MACE-MPA-0 (machine-learned potential) run on Ba4Zr3HfO12 in #123 finished: volume per atom = 15.3 Å³ per atom
DFT-PBE run on barium magnesium fluoride (BaMgF4) in #31 finished: volume per atom = 15.5 Å³ per atom [expt.: BaMgF4 (Cmc21): volume 14.43 Å³/atom (10 K, diffraction)]